Computed values

With AM05, we obtain for fluorite calcium difluoride (+3.38% [110]/[001] shear strain) (remark: without LO-TO splitting) a highest Γ-point phonon frequency of 320 cm^-1. Measurements on unstrained CaF2 (fluorite, Fm-3m) find a highest zone-centre phonon of 320 cm⁻¹ (Raman spectroscopy).
With PET-MAD-S 1.6 (machine-learned potential), we obtain for fergusonite lutetium orthoniobate (biaxially strained by +2% in the (001) plane) (remark: without LO-TO splitting) a highest Γ-point phonon frequency of 748 cm^-1.
Calculations on CsLiMnTe2 (I-4m2) (+0.8% biaxial strain in the (001) plane) with HSE06 (remark: not the ground state; without LO-TO splitting) yield a highest Γ-point phonon frequency of 300 cm^-1.
Calculations on Ga$_2$Na$_2$OSe$_3$ (No. 5) with r2SCAN (remark: without LO-TO splitting) yield a highest Γ-point phonon frequency of 623 cm^-1.
With PBEsol, we obtain for NiWO$_4$ (nickel tungsten oxide) (No. 13) (remark: not the ground state; without LO-TO splitting) a highest Γ-point phonon frequency of 829 cm^-1. In experiments on it, the highest zone-centre phonon is 891 cm⁻¹ (wolframite, monoclinic, powder, Raman).
With HSE12s, we obtain for SrCO$_3$ (strontium carbonate) (No. 160) ([1-100] axis strained uniaxially by +2%) (remark: without LO-TO splitting) a highest Γ-point phonon frequency of 1526 cm^-1. Experimentally, unstrained SrCO3 (Pnma) has a highest zone-centre phonon of 1546 cm⁻¹ (298 K, Raman spectroscopy).
With HSE06, we obtain for InB$_3$Sb$_2$As$_2$ (No. 38) (biaxially strained by -1.5% in the (001) plane) (remark: without LO-TO splitting) a highest Γ-point phonon frequency of 641 cm^-1.
With PBEsol, we obtain for ReNi8 (I4/mmm) (remark: without LO-TO splitting) a highest Γ-point phonon frequency of 301 cm^-1.
With PBEsol, we obtain for BaCuInSi2 (I-4m2) (remark: without LO-TO splitting) a highest Γ-point phonon frequency of 384 cm^-1.
Calculations on RhLiNa$_2$Cl$_6$ (No. 146) with vdW-DF (remark: without LO-TO splitting) yield a highest Γ-point phonon frequency of 300 cm^-1.
Calculations on BaAsH (No. 160) with PBEsol (remark: without LO-TO splitting) yield a highest Γ-point phonon frequency of 1867 cm^-1.
Calculations on Ti$_2$SSe$_3$ (No. 2) with rVV10 (remark: without LO-TO splitting) yield a highest Γ-point phonon frequency of 334 cm^-1.